First-principles data

BEEF-vdW gives C2Hf2Ti (C2/m, #12) a calculated band gap of 0.00 eV.

HSE gives the (10-10) Fe2Si surface (P-62m, #189) (5.6 Å slab) a calculated band gap of 0.00 eV.

HSE gives Pd4PtRuSc8Zn2 (C2/m, #12) a calculated band gap of 0.00 eV.

When bulk BaF4H2O2Te (Pmn21) is measured, the optical gap is 5.9 eV. rMS-RPBEl gives the (100) BaF4H2O2Te surface (Pmn21, #31) (8.2 Å slab) a calculated band gap of 5.19 eV.

HSE predicts that a film, in (101) orientation, of Ag3Pd4 (~8 Å slab cut parallel to {771} of the cubic parent structure, with Zn occupying the outermost Ag sites) has a calculated band gap of 0.00 eV.

HSE gives the (010) surface of Zr2Ti3Ge4 (P21/c) (6.9 Å film) a calculated band gap of 0.00 eV.

WC predicts that the (110) AuO surface (I41/a, #88) (4.8 Å slab) has a calculated band gap of 0.00 eV.

r²SCAN gives the (001) surface of Y2LuScO6 (P21/c) (8.6 Å film) a calculated band gap of 3.39 eV.

HSE gives the (11-20) surface of ScPbIO6 (P312) (8.1 Å film) a calculated band gap of 3.29 eV.

MS1 gives Au5InPdSb (Amm2, #38) a calculated band gap of 0.00 eV.

In experiments on bulk Se2Sn (CdI2 type (C6), P-3m1), the band gap is 1.0 eV (indirect). HSE06+D3 gives an isolated sheet of Se2Sn (R-3m, #166) (3 ML) a calculated band gap of 1.27 eV.

HSEsol predicts that the (010) surface of VNiGe (Pnma) (3.6 Å film) has a calculated band gap of 0.00 eV.

HSE gives the (110) RuSnTiV surface (F-43m, #216) (11.1 Å slab) a calculated band gap of 0.00 eV.

HSE gives an isolated sheet of H3HgP (P21/m, #11) (layer number N = 1) a calculated band gap of 3.19 eV.

GGA-PBEsol predicts that AgInSn (F-43m) has a calculated band gap of 0.00 eV.

HSE gives the (110) BiNiSn6 surface (C2/m, #12) (10.3 Å slab) a calculated band gap of 0.00 eV.

B1WC predicts that BaN4Sn2Sr (I-4, #82) has a calculated band gap of 2.36 eV.

HSE predicts that MgRh4Se8 (F-43m) has a calculated band gap of 0.00 eV.

As measured, Li2O (Fm-3m) has a band gap of 8.0 eV (single crystal). HSE predicts that Li2O (Pnma, #62) has a calculated band gap of 7.51 eV.

GGA-PBEsol gives BaGaIrSr (Cm, #8) a calculated band gap of 0.00 eV.

HSEsol predicts that the (010) CaF6Mn surface (C2/m, #12) (8.6 Å slab) has a calculated band gap of 3.53 eV.

HSE gives a (11-20) film of SrGeF (about 8 Å thick (on the ordered crystal's own axes)) a calculated band gap of 0.78 eV.

HSEsol predicts that the (010) Ba2InPPb surface (P21/m, #11) (9.5 Å slab) has a calculated band gap of 0.27 eV.

HSE predicts that Ti3Cu2Al4 (C2/m) has a calculated band gap of 0.00 eV.

SOGGA gives ClHg2N (P63/mmc, #194) a calculated band gap of 1.32 eV.

r2SCAN+D4 predicts that Ag6BiAsO8 (R3) has a calculated band gap of 0.00 eV.

HISS predicts that a film, in (110) orientation, of ordered Mg0.5Zn0.5Te (~11 Å thick, outermost Te replaced by S) has a calculated band gap of 2.78 eV.

GGA-PBEsol predicts that As2Co2Ni3 (Ibam, #72) has a calculated band gap of 0.00 eV.

HSE gives a film, in (100) orientation, of MnSiSr (approximately 10 Å thick, indexed in the unit cell of the ordered structure) a calculated band gap of 0.00 eV.

HSE06@PBE gives HgTe3Zn2 (P3m1, #156) a calculated band gap of 1.00 eV.

GGA-PBEsol predicts that CoFe2Ga8Ru5 (I4/mmm, #139) has a calculated band gap of 0.00 eV.

HSE gives the (110) ordered In0.5Ga0.5Bi surface (C2/m, #12) (4.3 Å slab) a calculated band gap of 0.00 eV.